First-principles data

compound; symmetry; case; method; remark; result; lab value
Ag1 Cu1; P4/nmm; (001)-oriented surface; DFT (r2SCAN); -; work function 4.19 eV; -
Ta3 W1; Immm; (114)-oriented surface; DFT (r2SCAN); -; work function 4.18 eV; -
Ba2BiSbO6; R-3; -; r²SCAN+rVV10; -; formation energy -2.31 eV/atom; -
Ge1 H1 La1 Ni1; P4/nmm; -; DFT (r2SCAN); -; net magnetic moment 0.00 μB/atom; -
Al1 Co1 U1; P6̄2m; -; DFT (r2SCAN); -; volume 16.8 Å³/atom; -
LiEu2Hg; P4/mmm; -; r²SCAN+rVV10; -; "shear modulus 16 GPa; Young's modulus 40 GPa"; -
Al1 Ge1 Te3; R3̄; -; hybrid DFT (HSE06); -; calculated band gap 1.70 eV; -
As8 Co1 In7 S32; I4̄; -; hybrid DFT (HSE06); -; calculated band gap 1.67 eV; -
Cs2MgTe2; Ibam; -; r²SCAN+rVV10; -; volume 44.2 Å³/atom; -
Bi2 Cl1 Er1 O4; P4/mmm; -; hybrid DFT (HSE06); 4f levels left out; calculated band gap 2.45 eV; -
Bi1 Cu8 Ga7 O16; P1; -; DFT (r2SCAN); -; bulk modulus 74 GPa; -
Gd1 I6 K2 Tl1; C2; -; DFT (r2SCAN); -; volume 48.9 Å³/atom; -
Nd1 O4 Rb5; Pmmn; -; hybrid DFT (HSE06); 4f levels left out; calculated least direct gap 2.92 eV; -
Cd1 Cu2 S2 Sn1 Te2; C2; -; DFT (r2SCAN); -; "density 5.54 g/cm³; energy above competing phases 36 meV/atom; cohesive energy 3.20 eV/atom"; -
Cd1 O3 Zn2; Cc; -; HSE06 with spin-orbit coupling where it matters, at 300 K; -; density-of-states mass of the electrons in HSE06 0.21 mₑ; -
PtBe8Ge7As16; I-4; (100) surface; DFT (r2SCAN); -; surface energy 0.90 J/m2; -
In31RuO32; I4mm; -; DFT (r2SCAN); the magnetic order is undecided; "largest atomic moment 0.75 μB; magnetisation 0.01 T; lead of parallel spins over the best other order 0.0 meV per magnetic atom"; -
O6 Ti1 Zr2; P4₂/mnm; -; DD-RSH-CAM with spin-orbit coupling; -; calculated band gap 5.28 eV; -
MgHg15Cd16O32; C2/m; -; r²SCANh; -; volume 15.1 Å³/atom; -
CuAu-type InGaAs₂; -; neutral vacancy on the In sublattice, In-rich; r²SCAN+rVV10; -; formation energy 3.45 eV; -
Er1 Pt5 Si1; P4/mmm; -; DFT (r2SCAN); -; volume 16.2 Å³/atom; -
Cu1 Mn1 Zr4; P4/mcc; neutral vacancy on the Zr sublattice, Zr-rich; DFT (r2SCAN); -; formation energy 2.55 eV; -
monoclinic lithium metavanadate; C2/c; -; hybrid DFT (HSE06); -; calculated least direct gap 4.74 eV; band gap = 3.1 eV (powder, 295 K, diffuse reflectance)
Mg1 O8 Zn7; Cm; (023)-oriented surface; DFT (r2SCAN); -; surface energy 1.22 J/m2; -
SmMnSi2; Cmcm; -; DFT (r2SCAN); 4f moments left out; "largest atomic moment 3.10 μB; magnetisation 0.00 T; size of the spin polarisation at Fermi level 0.00 %; lead of parallel spins over the best other order -44 meV per magnetic atom"; net moment = 0.475 μB/atom (extrapolated to infinite field, at 4.2 K, by magnetic measurements, on a polycrystal)
Ag2 Te3 Zr1; C2/m; -; r²SCAN+rVV10; -; "density 6.87 g/cm³; energy above competing phases 7 meV/atom; cohesive energy 3.87 eV/atom"; -
Er2CuAl; P4/mmm; -; r²SCAN+rVV10; -; volume 20.9 Å³/atom; -
Ca2 Co12 P7; P6̄; -; DFT (r2SCAN); -; "largest atomic moment 1.36 μB; magnetisation 0.35 T; size of the spin polarisation at Fermi level 45 %; lead of parallel spins over the best other order 22 meV per magnetic atom"; -
Pd(IO₃)₂ (palladium iodate); Pbca; -; r²SCAN+rVV10; -; bulk modulus 37 GPa; -
Al9 Fe3 Gd1; C2/m; -; DFT (r2SCAN); -; bulk modulus 110 GPa; -
Be1 C64 O64 Ru15; C2/m; -; r²SCAN+rVV10; -; volume 15.0 Å³/atom; -
Mg2 S1 Se1; R3m; -; hybrid DFT (HSE06); -; "calculated least direct gap 3.77 eV; calculated band gap with spin-orbit coupling 3.63 eV"; -